Simulation summary

Hg2AsCl in R3m by r2SCAN+rVV10 → DOS within ~0.2 eV of EF 0.154 states/eV per atom
cubic Laves phase MgZn2 by PBEsol → DOS within ~0.2 eV of EF 0.235 states/eV per atom
NiSi in Fm-3m by r2SCAN → DOS within ~0.2 eV of EF 0.558 states/eV per atom, mean Fermi speed 8.355 10⁵ m/s, relative energy E_rel (reference: P213 structure) 488.1 meV per atom
Hf3Ru3BiAs2 in P3, +4.5% biaxial strain in the (0001) plane by PBE → DOS within ~0.2 eV of EF 0.741 states/eV per atom
NbP in P-6m2, +1.5% biaxial strain in the (0001) plane by WC → DOS within ~0.2 eV of EF 0.294 states/eV per atom, mean Fermi speed 3.276 10⁵ m/s
Ti5C2N3 in R-3m by PBE → DOS within ~0.2 eV of EF 0.318 states/eV per atom
V2NbN3 in P-6, +2.25% biaxial strain in the (0001) plane, other dimensions held by rSCAN → DOS within ~0.2 eV of EF 0.265 states/eV per atom, strain-induced change in total energy 21.93 meV per atom, half-trace of the in-plane stress tensor (compression negative) 15.32 GPa
3R-niobium diselenide, -4.5% biaxial strain in the (0001) plane by AM05 → DOS within ~0.2 eV of EF 0.843 states/eV per atom, mean Fermi speed 2.535 10⁵ m/s
HfZr2N3 in P-3m1, +1.5% uniaxial strain along [0001] by PBEsol → DOS within ~0.2 eV of EF 0.311 states/eV per atom
CrCuSeTe in P3m1, -1.6% uniaxial strain along [0001] by PBEsol → DOS within ~0.2 eV of EF 0.262 states/eV per atom, mean Fermi speed 3.551 10⁵ m/s, spin polarisation of the electronic states near the Fermi level 64.26 %, max. atomic spin moment ms 2.927 Bohr magnetons, strain-induced change in total energy 1.013 meV per atom
B2 NiMn in Pm-3m by PBEsol → DOS within ~0.2 eV of EF 0.762 states/eV per atom, mean Fermi speed 3.286 10⁵ m/s, spin polarisation of the electronic states near the Fermi level -65.40 %, max. atomic spin moment ms 3.496 Bohr magnetons
BaYAs in I4/mmm, +2% biaxial strain in the (110) plane by AM05 → DOS within ~0.2 eV of EF 1.010 states/eV per atom, strain-induced change in total energy 9.567 meV per atom, half-trace of the in-plane stress tensor (compression negative) 2.632 GPa
InGaAsSb in R3m, -1% biaxial strain in the (0001) plane by r2SCAN → DOS within ~0.2 eV of EF 0.071 states/eV per atom
ω-tantalum by PBE → DOS within ~0.2 eV of EF 1.069 states/eV per atom, mean Fermi speed 4.585 10⁵ m/s, elastic constant C11 286.4 GPa, elastic constant C12 174.3 GPa, elastic constant C13 82.24 GPa, elastic constant C33 427.2 GPa
LuTaS2Se2, nanosheet, +0.5% biaxial strain in its plane by rSCAN → DOS within ~0.2 eV of EF 0.088 states/eV per atom
Mn2AuAl in Pmmm by LDA → DOS within ~0.2 eV of EF 0.910 states/eV per atom, mean Fermi speed 2.798 10⁵ m/s, spin polarisation of the electronic states near the Fermi level -34.54 %, max. atomic spin moment ms 2.683 Bohr magnetons
PdAs2 (palladium diarsenide) in I4/mmm by PBE+D3(BJ) → DOS within ~0.2 eV of EF 0.410 states/eV per atom, mean Fermi speed 7.920 10⁵ m/s
β-H2CoO2, -1.5% biaxial strain in the (0001) plane by r2SCAN+rVV10 (remark: doubtful: the average over energy may be far from the value at the Fermi level itself, and can even change the other way) → DOS within ~0.2 eV of EF 0.966 states/eV per atom
Mg4NSbI2 in I-4m2 by PBEsol (remark: doubtful) → DOS within ~0.2 eV of EF 0.040 states/eV per atom
Li2PdAl in F-43m by PBE → DOS within ~0.2 eV of EF 0.364 states/eV per atom, mean Fermi speed 8.575 10⁵ m/s
BVCSi in R3m, on the lattice of BVCGe by PBE+D3(BJ) (remark: doubtful: the average over energy may be far from the value at the Fermi level itself, and can even change the other way) → DOS within ~0.2 eV of EF 0.573 states/eV per atom
Mn2PtNi5 in Pmmm by revPBE → DOS within ~0.2 eV of EF 0.992 states/eV per atom, spin polarisation of the electronic states near the Fermi level 10.68 %, max. atomic spin moment ms 3.150 Bohr magnetons
LiCa2In in Fm-3m by PBEsol → DOS within ~0.2 eV of EF 0.542 states/eV per atom, mean Fermi speed 3.489 10⁵ m/s, G_VRH 21.32 GPa, Young's modulus (Voigt–Reuss–Hill average) 51.76 GPa, elastic constant C11 45.92 GPa, elastic constant C12 22.33 GPa
NiAs-type chromium antimonide, spins ferromagnetic by PBE → DOS within ~0.2 eV of EF 0.530 states/eV per atom, mean Fermi speed 4.808 10⁵ m/s, spin polarisation of the electronic states near the Fermi level 27.58 %, max. atomic spin moment ms 2.546 Bohr magnetons [measured: CrSb (P63/mmc): ordered moment = 3.2 μB (for Cr, give or take 0.4, at 25 K, by polarised neutron diffraction, on a single crystal)]
HfTiN2 in R3m by r2SCAN → DOS within ~0.2 eV of EF 0.353 states/eV per atom, mean Fermi speed 5.037 10⁵ m/s
Ga2AlPSb2 in P3m1 by r2SCAN+rVV10 → DOS within ~0.2 eV of EF 0.029 states/eV per atom
β-PtAl by optB88-vdW → DOS within ~0.2 eV of EF 0.327 states/eV per atom, mean Fermi speed 10.45 10⁵ m/s
dhcp Al in P63/mmc, started as P63/mmc by r2SCAN → DOS within ~0.2 eV of EF 0.363 states/eV per atom, energy relative to fcc 17.79 meV per atom
VTaSe4 in P-6m2 by PBE+D3(BJ) → DOS within ~0.2 eV of EF 0.627 states/eV per atom, spin polarisation of the electronic states near the Fermi level -22.63 %, max. atomic spin moment ms 0.829 Bohr magnetons
VTiCN in R3m by r2SCAN → DOS within ~0.2 eV of EF 0.387 states/eV per atom, mean Fermi speed 4.606 10⁵ m/s
ThSbSe in P4/nmm, on the lattice of ThSbTe by r2SCAN+SOC → DOS within ~0.2 eV of EF 0.485 states/eV per atom
L10 PdZn, +1.6% uniaxial strain along [001] by PBEsol → DOS within ~0.2 eV of EF 0.210 states/eV per atom, mean Fermi speed 11.59 10⁵ m/s, strain-induced change in total energy 0.716 meV per atom, longitudinal stress in uniaxial tension (+) or compression (−) 1.375 GPa